Computed values

We ran optB88-vdW on a neutral aluminum vacancy in Nb<sub>3</sub>AlC<sub>2</sub> [No. 194] (48 atoms per supercell) and found that its density of electronic states g(E) within roughly 0.4 eV on either side of the Fermi level is 0.363 states/eV per atom. When the (100) surface of In<sub>5</sub>N<sub>4</sub>As [No. 44] (3.7 Å thick) is calculated with GGA-PBE, the electron affinity is 4.0 eV. Experimentally, Co (Fm-3m) has a C12 of 160 GPa (298 K) and a Poisson's ratio of 0.337 (β (fcc), 298 K). Experimentally, Co (hcp, P63/mmc) has a longitudinal speed of sound of 5798 m/s (polycrystal). We ran GGA-PBEsol on fcc Co (remark: doubtful) and found that its density of electronic states g(E) within roughly 0.4 eV on either side of the Fermi level is 1.125 states/eV per atom, its stiffness matrix element C12 is 195.7 GPa, its Poisson's ratio from the Hill-averaged bulk and shear moduli is 0.289 and its longitudinal sound speed in the polycrystalline material is 6.566 km/s. As measured, bulk Ta2O5 (Amm2) has a band gap of 4.0 eV (powder, diffuse reflectance). We ran HSE06@PBE on the (010) surface of Ta<sub>2</sub>O<sub>5</sub> [No. 65] (6.6 Å thick) and found that its computed min. direct gap is 4.732 eV.